Volume: calculated and measured

### Sr5Si3 (I4/mcm)
| source | value | notes |
|---|---|---|
| r2SCAN | 32.31 Å³/atom | calculated |
| PBEsol | 31.05 Å³/atom | calculated |
| PET-OMat-S (machine-learned potential) | 32.53 Å³/atom | calculated |
| MACE-MPA-0 (machine-learned potential) | 32.07 Å³/atom | calculated |
| PBE | 32.32 Å³/atom | calculated |
| lab | 32.17 Å³/atom | 298 K, diffraction |

### C4H18B10N2 (C2/c)
| source | value | notes |
|---|---|---|
| r2SCAN+rVV10 | 8.51 Å³/atom | calculated |
| lab | 8.90 Å³/atom | 95 K, diffraction |

### ZrPtSi (Pnma)
| source | value | notes |
|---|---|---|
| r2SCAN | 16.35 Å³/atom | calculated |
| r2SCAN+D3(BJ) | 16.12 Å³/atom | calculated |
| r2SCAN+D4 | 16.24 Å³/atom | calculated |
| PBEsol | 16.06 Å³/atom | calculated |
| LDA | 15.76 Å³/atom | calculated |
| lab | 16.17 Å³/atom | 295 K, diffraction |

### Ba4Sm2Cu2O9 (P-4n2)
| source | value | notes |
|---|---|---|
| r2SCAN | 16.09 Å³/atom | calculated |
| r2SCAN+U | 16.09 Å³/atom | calculated |
| lab | 16.50 Å³/atom | diffraction |